With DFT (PBEsol), we obtain for Al₂AsP (P3m1) a volume per atom of 22 Å^3/atom.
Calculations on Mg3P2 (Pn-3m) with DFT (PBE) yield a volume per atom of 22 Å^3/atom. Experiment gives Mg3P2 (Pn-3m) a volume of 20.75 Å³/atom (diffraction).
Calculations on Bi2Te3 (R-3m) with PET-MAD-S 1.6+D3(BJ) (machine-learned potential) yield a volume per atom of 35 Å^3/atom. As measured, it has a volume of 33.87 Å³/atom (diffraction).
Calculations on WGeSi (I4mm) with PET-MAD-S 1.6 (machine-learned potential) yield a volume per atom of 14 Å^3/atom.
Calculations on ZrHfSi₂O₈ (I4̄m2) with RPBE yield a volume per atom of 11 Å^3/atom.
Calculations on InSb-I with DFT (PBEsol) yield a volume per atom of 34 Å^3/atom. In the lab, it shows a volume of 33.98 Å³/atom (diffraction).
Calculations on Ga₂PAs (P3m1) with MACE-MPA-0 (machine-learned potential) yield a volume per atom of 22 Å^3/atom.
With SevenNet-0 (machine-learned potential), we obtain for Pb3Zr2TiO9 (Cm) a volume per atom of 14 Å^3/atom.
With PET-OMAD-S (machine-learned potential), we obtain for SnCuAg₂ (P2₁/m) a volume per atom of 17 Å^3/atom.
Calculations on pyrite-type SnO2 (Pa-3) with DFT (LDA) yield a volume per atom of 11 Å^3/atom. In the lab, SnO2 (P42/mnm) shows a volume of 11.91 Å³/atom (diffraction).
With DFT (PBE), we obtain for AlGaInP₃ (P3m1) a volume per atom of 23 Å^3/atom.
Calculations on CaF2-type Al₂Pt with DFT (PBEsol) yield a volume per atom of 17 Å^3/atom. In experiments on it, the volume is 17.20 Å³/atom (diffraction).
Calculations on In4Sb3P (P-43m) with DFT (LDA) yield a volume per atom of 31 Å^3/atom.
With GFN1-xTB (tight binding), we obtain for W₃NbSe₃S₅ (Pm) (remark: doubtful: it relaxed to a cell whose proportions differ from the given one's by over 8%) a volume per atom of 17 Å^3/atom.
With DFT (LDA), we obtain for HfTiN2 (P-6m2) a volume per atom of 10 Å^3/atom.
With DFT (PBE), we obtain for Zn₂GeSiN₄ (Pc) a volume per atom of 11 Å^3/atom.
With DFT (r2SCAN), we obtain for AlGaN₂ (P3m1) a volume per atom of 11 Å^3/atom.
With DFT (PBE), we obtain for GeC₃Si₁₆ (P1) a volume per atom of 17 Å^3/atom.
Calculations on In3Al3AsPSb4 (Cm) with PET-OMat-S (machine-learned potential) yield a volume per atom of 30 Å^3/atom.
Calculations on Al2B3N5 (Imm2) with DFT (PBEsol) yield a volume per atom of 8 Å^3/atom.
Calculations on Sn₂GeSiO₈ (C2) with DFT (r2SCAN) yield a volume per atom of 16 Å^3/atom.
With DFT (r2SCAN), we obtain for Zn₅CdO₆ (P3m1) a volume per atom of 12 Å^3/atom.
Calculations on corundum-type In₂O₃ (R3̄c) with SevenNet-l3i5+D3(BJ) (machine-learned potential) yield a volume per atom of 13 Å^3/atom. In experiments on In2O3 (R-3c), the volume is 12.61 Å³/atom (diffraction).
Calculations on Sn₃Ge₆Se₂S₄Te₃ (Cm) with DFT (PBE) yield a volume per atom of 26 Å^3/atom.
Calculations on Zr₇HfC₅N₃ (Cm) with DFT (r2SCAN) yield a volume per atom of 13 Å^3/atom.
Calculations on SnGe₂Se₂Te (P3m1) with MACE-MPA-0 (machine-learned potential) yield a volume per atom of 27 Å^3/atom.
Calculations on η-Sn₄Au (Ccce) with MACE-MPA-0 (machine-learned potential) yield a volume per atom of 26 Å^3/atom. When Sn4Au (Aea2) is measured, the volume is 24.84 Å³/atom (diffraction).
With DFT (r2SCAN), we obtain for InAl3PAs3 (Pm) a volume per atom of 23 Å^3/atom.
Calculations on Al₂PSb (P3m1) with DFT (PBE) yield a volume per atom of 25 Å^3/atom.
With DFT (PBEsol), we obtain for Al₃Ni₂Pt (Cmmm) a volume per atom of 13 Å^3/atom.
Calculations on Ga2Al2SbP3 (P3m1) with PET-OMAD-S (machine-learned potential) yield a volume per atom of 22 Å^3/atom.
Calculations on Ba4ZnCd3O4Se4 (Pm) with MACE-MPA-0 (machine-learned potential) yield a volume per atom of 25 Å^3/atom.